ScSn3Ge4 in No. 221 | MACE-MPA-0 (machine-learned potential) | K0 59 GPa
V2NbMoO8 in Cmmm | PET-OMat-S (machine-learned potential) (remark: doubtful: it relaxed to a cell whose proportions differ from the given one's by over 8%) | K0 194 GPa
ScSb in No. 225, on the lattice of ScBi | PET-OMat-S (machine-learned potential) | K0 50 GPa; vs observed: ScSb (Fm-3m): bulk modulus = 58 GPa (powder, synchrotron X-ray diffraction under pressure)
YVO3 in No. 221 | PBEsol | K0 221 GPa
wurtzite GaN | PBEsol | K0 188 GPa; vs observed: bulk modulus = 210 GPa (isotropic average of measured elastic constants)
PtCu3Sn4 in No. 10 | PET-OMAD-S (machine-learned potential) | K0 95 GPa
Li6LaYBi4 in P2/m | SevenNet-0+D3(BJ) (machine-learned potential) | K0 43 GPa
IrPdGe2 in No. 4 | PET-OMat-S (machine-learned potential) | K0 151 GPa
ordered Cd0.5Mg0.5S0.5Se0.5 in No. 156 | PBE | K0 49 GPa
V4CN3 in No. 221 | TPSS | K0 327 GPa
GaBAsSb in R3m | PET-OMat-S (machine-learned potential) | K0 74 GPa
ordered Si0.5Ge0.5 in No. 194 | optB88-vdW | K0 60 GPa
In2GeHfO7 in No. 8 | SevenNet-0 (machine-learned potential) | K0 111 GPa
Sc4GaN5 in R-3m | PET-OMAD-S (machine-learned potential) | K0 193 GPa
MgZn7S8 in Pm | SevenNet-l3i5 (machine-learned potential) | K0 66 GPa
CSi9 in No. 119 | PBE | K0 99 GPa
TiMoC in No. 157 | PET-MAD-S 1.6 (machine-learned potential) | K0 205 GPa
cubic Rb2Se | CHGNet 0.3.0 (machine-learned potential) | K0 18 GPa
InGa2B2As5 in I-4m2 | PBEsol | K0 85 GPa
wurtzite InN | GFN1-xTB (tight binding) | K0 77 GPa; vs observed: bulk modulus = 139 GPa (wurtzite, from measured elastic constants)
ordered Na0.5Li0.5CuO2 in No. 2 | MACE-MPA-0 (machine-learned potential) | K0 69 GPa
Pb6S5Se in No. 164 | PBEsol | K0 59 GPa
HfTaGe2 in No. 123 | PBEsol | K0 146 GPa
ordered HgS0.5Se0.5 in No. 8 | Stillinger-Weber (force field) | K0 59 GPa
normal spinel Mg2SnO4 | r2SCAN | K0 158 GPa
Hg6S5Se in No. 115 | PBE+D3(BJ) | K0 55 GPa
CoCu3Al5 in P2/m | SevenNet-0 (machine-learned potential) | K0 86 GPa
SnSe in No. 225, on the lattice of GeSe | LDA | K0 128 GPa; vs observed: unstrained SnSe (GeS-type orthorhombic (Phase I), Pnma): bulk modulus = 39.8 GPa (powder, 300 K, EOS fit to synchrotron XRD P-V data)
ordered PbSe0.25Te0.75 in No. 123 | PBE | K0 41 GPa
MoSeTe in No. 186 | PBE+D3(BJ) | K0 53 GPa
Co2PtNiSi4 in Pm | SevenNet-0 (machine-learned potential) | K0 175 GPa
Cu2CdO4 in No. 141 | SevenNet-0 (machine-learned potential) | K0 49 GPa